iridium monosilicide [P2_1/c], (001)-plane biaxial strain: +1.2%
functional: r²SCAN
calculated electronic band gap: 0.0 eV

sodium hexafluorotantalate [P4_2/mcm]
functional: GGA-PBEsol
calculated electronic band gap: 6.3 eV

Co-Ni-Ga compound CoNiGa2 [P4/mmm], P4/mmm-ordered, unlike-pair fraction 11%
functional: MVS
remark: doubtful
calculated electronic band gap: 0.0 eV

Na2VS2F [C2/m], +3.38% shear strain between [010] and [100]
functional: r²SCAN
remark: doubtful: the gap is so narrow that the bands may be crossed or inverted
calculated electronic band gap: 0.1 eV

InGaS3 (indium gallium sulfide) [P6_1]
functional: M08-SO
calculated electronic band gap: 5.2 eV
experiment: band gap = 2.73 eV (imaging spectroscopic ellipsometry)

trigonal potassium hexafluorogermanate, (0001)-plane biaxial strain: -1.2%
functional: vdW-DF-cx
calculated electronic band gap: 5.6 eV

C2H3P5O2 [P2_12_12_1]
functional: HSE06+D3(BJ)
calculated electronic band gap: 1.7 eV

C6H16ClIN2Zn [C2/c], at 1 gigapascals
functional: HSEsol
calculated electronic band gap: 5.9 eV